DFT results

TiHfO4 [P2_1/m, monoclinic] by PBEsol -> enthalpy of formation -3.37 eV atom⁻¹; vs experiment: TiHfO4 (orthorhombic alpha-PbO2 type, disordered, Pbcn): formation enthalpy = -2034 kJ/mol, or -3.513 eV/atom (powder, 298 K, oxide-melt solution calorimetry with tabulated oxide enthalpies)
Cu5Ni [C2/m, monoclinic] by SevenNet-0 (machine-learned potential) -> enthalpy of formation 0.02 eV atom⁻¹
D03 Fe3Ga [Fm-3m] by MACE-MPA-0 (machine-learned potential) -> enthalpy of formation -0.11 eV atom⁻¹
MoNb2N3 [Immm, orthorhombic] by r²SCAN (remark: doubtful: it includes the strain energy of another functional's geometry) -> enthalpy of formation -0.79 eV atom⁻¹
Cd4S2SeTe [Pm, monoclinic] by rev-vdW-DF2 (remark: doubtful: it relaxed to a cell whose proportions differ from the given one's by over 8%) -> enthalpy of formation -0.45 eV atom⁻¹
HgCaCl4 [P-4m2, tetragonal] by PBEsol+D3(BJ) (remark: doubtful: it includes the strain energy of another functional's geometry) -> enthalpy of formation -1.59 eV atom⁻¹
NiAs-type NiTe by LDA (remark: doubtful: it includes the strain energy of another functional's geometry) -> enthalpy of formation -0.22 eV atom⁻¹; vs experiment: formation enthalpy = -37.6 kJ/mol (NiAs type, 298 K)
NbBaAsO6 [P312, trigonal] by MACE-MPA-0 (machine-learned potential) -> enthalpy of formation -2.38 eV atom⁻¹